DFT results

When PtAuAl [Cmmm] (1 + 1 superlattice) is calculated with r2SCAN+SOC, the volume is 15 Å³/atom.

When Ag2AlInSe4 [Pm] (1 + 1 superlattice) is calculated with PBEsol, the formation energy is -0.4 eV/atom.

When TaCoIr [Pmma] (2 + 2 superlattice) is calculated with PET-OMat-S (machine-learned potential), the bulk modulus is 258 GPa.

When KBaSb [P6_3/mmc] is calculated with PET-OMAD-S+D3(BJ) (machine-learned potential), the elastic constant C44 is 18.56 GPa, the Poisson's ratio (Hill average) is 0.253, the longitudinal speed of sound in a polycrystal is 3.238 km/s, the transverse speed of sound in a polycrystal is 1.862 km/s and the elastic Debye temperature is 187.9 K.

When In2SbAs [P4/mmm] (1 + 1 superlattice) is calculated with PBEsol, the density of states within about 0.4 eV of the Fermi level is 0.550 states/eV per atom.

When Sr2Au3Al4As [P-4m2] is calculated with TM (remark: doubtful: it includes the strain energy of another functional's geometry), the formation energy is -0.5 eV/atom.

When zincblende SiGe [F-43m] is calculated with r2SCAN, the volume is 21 Å³/atom.

We ran HSE03 on Ni2Al3 [I4/mmm] and found that its volume is 13 Å³/atom.

We ran MACE-MPA-0 (machine-learned potential) on Co4Ni [Immm] and found that its volume is 11 Å³/atom.

Experiment gives Ga2PAs (alloy, F-43m) a band gap of 2.0 eV (300 K). When Ga2PAs [Cm] is calculated with rSCAN, the theoretical band gap is 1.4 eV.

When AgNiIn2 [P-6m2] is calculated with HSE06, the density of states within about 0.4 eV of the Fermi level is 0.384 states/eV per atom.

When Ru2BC [P-6m2] (1 + 1 superlattice) is calculated with MACE-MPA-0 (machine-learned potential), the shear modulus (Hill average) is 144.9 GPa, the Young's modulus (Hill average) is 387.4 GPa, the elastic constant C11 is 606.6 GPa, the elastic constant C12 is 288.7 GPa, the elastic constant C13 is 258.2 GPa and the elastic constant C33 is 740.8 GPa.